Simulation summary

Rn (Im-3m), at 3 GPa
functional: rVV10
volume: 47.7 Å³ per atom

NaPbMnH6 (F-43m)
functional: BEEF-vdW
volume: 11.2 Å³ per atom

TiCo4Cu (F-43m)
functional: mBEEF
remark: doubtful
volume: 11.9 Å³ per atom

Sr2CoGe (R3m), -2% uniaxial strain along [0001]
functional: SG4
volume: 29.5 Å³ per atom

Hf3Pt (Cmcm)
functional: r2SCAN
volume: 20.6 Å³ per atom

Ca5N2SeS (Cm)
functional: r2SCAN
volume: 21.4 Å³ per atom

ZrP2O6F2 (P-3m1)
functional: r2SCAN+D3(BJ)
volume: 13.4 Å³ per atom

In2SeS (P-6m2), (0001)-plane biaxial strain: +1%
functional: rev-vdW-DF2
volume: 28.8 Å³ per atom

Zr3TaCr8 (R3m)
functional: SevenNet-0 (machine-learned potential)
volume: 14.9 Å³ per atom

Cu2B2SSe3 (P1), C2 order with 50% unlike pairs
functional: HSE06
volume: 16.2 Å³ per atom

B4BiAsSb2 (Amm2), (001)-plane biaxial strain: +0.8%
functional: PBEsol
volume: 17.4 Å³ per atom

Cs2KRhF6 (Fm-3m)
functional: r2SCAN
volume: 18.6 Å³ per atom

TaTi2Se6 (C2/m), (001)-plane biaxial strain: -2.4%
functional: HSE06+D3(BJ)
volume: 20.3 Å³ per atom

Ge6H18F2N2Pd (C2/m)
functional: rVV10
volume: 12.1 Å³ per atom

tetragonal barium tungsten oxide
functional: HSE06
volume: 17.0 Å³ per atom

Ti5NbNi6 (Immm)
functional: r2SCAN
volume: 13.4 Å³ per atom

CH7N3O3 (P21/c)
functional: LDA
volume: 7.6 Å³ per atom

lead zirconate titanate 50/50 (Pmm2), (001)-plane biaxial strain: -1.5%
functional: MACE-MPA-0 (machine-learned potential)
remark: doubtful: it relaxed to a cell whose proportions differ from the given one's by over 8%
volume: 14.9 Å³ per atom

Y3RhZn2 (P4/mmm)
functional: MACE-MPA-0 (machine-learned potential)
volume: 22.0 Å³ per atom

Zr8Ir5RhNi2 (Cm)
functional: r2SCAN
volume: 18.0 Å³ per atom

Ti3Ag3Au (Cmmm)
functional: MACE-MPA-0 (machine-learned potential)
volume: 17.1 Å³ per atom

AgCdF3 (Pm-3m)
functional: r2SCAN
volume: 16.3 Å³ per atom

LaCoH5 (Immm)
functional: PET-OMat-S (machine-learned potential)
volume: 8.8 Å³ per atom

Ba2SrTi3O9 (Pm)
functional: PBEsol
volume: 12.4 Å³ per atom

Ca2Pt2Zn (Immm)
functional: r2SCAN
volume: 20.9 Å³ per atom

Sc4InSnC2 (P-6m2)
functional: GAM
volume: 18.7 Å³ per atom

La2GeCl2 (R-3m), (0001)-plane biaxial strain: +1.6%
functional: HSE06+D3
volume: 31.8 Å³ per atom

hexagonal diterbium trioxide, (0001)-plane biaxial strain: -1%
functional: r2SCAN
volume: 13.8 Å³ per atom
experiment: unstrained Tb2O3 (C2/m): volume = 14.19 Å³/atom (diffraction)

CBr2Se4 (Pna21)
functional: r2SCAN+rVV10
volume: 26.6 Å³ per atom
experiment: volume = 26.82 Å³/atom (diffraction)

Cd4PbTe5 (R-3m), at a pressure of 4.5 GPa
functional: r2SCAN
volume: 27.2 Å³ per atom

BaZnGe2O6 (R-3)
functional: r2SCAN
volume: 14.2 Å³ per atom

Pd7In (I4/mmm), -1.5% uniaxial strain along [001]
functional: GFN1-xTB (tight binding)
volume: 15.9 Å³ per atom